* C1 O2 (Pnma): HSE06+D3 (remark: without LO-TO splitting) top zone-centre optical mode 2479 cm-1 [experimental value: C1 O2 (alpha-C1 O2 (cubic), Pa-3): highest zone-centre phonon = 2344 cm⁻¹ (film, 65 K, infrared transmission spectroscopy)]
* C5 Hf1 Nb2 Si2 (P3m1): WC density of electronic states g(E) within roughly 0.2 eV on either side of the Fermi level 0.375 states/eV per atom
* C8H5ClN4 (P-1), +1% biaxial strain in the (001) plane: r2SCAN+D3(BJ) harmonic mean of the directional hole effective masses 2.208 m₀, strain-induced change in total energy 0.123 meV/atom, avg. in-plane stress (+ = tension) 0.233 GPa
* Co3 Fe1 Pt1 (P21/m), at a pressure of 12 GPa: HSE density of electronic states g(E) within roughly 0.2 eV on either side of the Fermi level 0.264 states/eV per atom, largest single-site spin moment (m_max) 3.362 Bohr magnetons
* Co1 Cu3 Ni1 (Fmm2), atomic ordering with Fmm2 symmetry: GGA-PBEsol D_calc 9.359 g/cm³, average nearest-neighbor distance 2.447 Å, a-axis lattice constant 3.538 Å, unit-cell edge length b 10.53 Å, c 17.62 Å
* MoPt2Cd (P4/mmm): r²SCAN heat of formation -0.37 eV per atom
* As2 Fe3 O8 (P-1), biaxially strained by -1% in the (001) plane: HISS calculated bandgap 3.76 eV
* Cs4CdIn2Cl12 (R-3m): MS0 (remark: doubtful) harmonic mean of the directional hole effective masses 1.959 m₀
* Ag1 Co4 Rh3 (Pmm2): SevenNet-0 (machine-learned potential) volume per atom 13.2 A^3/atom
* B2 IrAl (Pm-3m), +1.5% uniaxial strain along [001]: OFR2 (remark: doubtful: the average over energy may be far from the value at the Fermi level itself, and can even change the other way) density of electronic states g(E) within roughly 0.2 eV on either side of the Fermi level 0.327 states/eV per atom
* Ga1 In1 O4 Zn1 (R3m): mBJ (remark: doubtful) harmonic mean of the directional hole effective masses 1.703 m₀
* Pd3 Pt1 (Cmmm): HSE speed of sound (shear waves, polycrystal) 1.686 km/s, Debye temperature from elastic constants 231.1 K